HSE06+D3 predicts that Y₄Se₃SCl₄ [Fmm2] has a volume of 29 Å³ per atom. In experiments on GaP (F-43m), the volume is 20.24 Å³/atom (diffraction). DFT (r2SCAN) predicts that 2H-gallium phosphide has a volume of 20 Å³ per atom. DFT (PBEsol) predicts that CaZrIr [P4/nmm] has a volume of 24 Å³ per atom. rVV10 predicts that H₄NI phase III has a volume of 14 Å³ per atom. In experiments on unstrained LiNbO2 (P63/mmc), the volume is 9.66 Å³/atom (diffraction). DFT (r2SCAN) gives lithium niobite (LiNbO₂) (uniaxially strained by +3% along [112̄0]) a volume of 10 Å³ per atom. WC predicts that magnesium cyanamide (MgCN₂) [R3̄m] (-2% biaxial strain parallel to (0001)) has a volume of 10 Å³ per atom. PET-OMAD-S (machine-learned potential) predicts that IrCuGa₄ [P4/mmm] has a volume of 16 Å³ per atom. DFT (PBEsol) gives CaMgZn₂Al [I4̄m2] (-0.75% biaxial strain parallel to (001)) a volume of 20 Å³ per atom.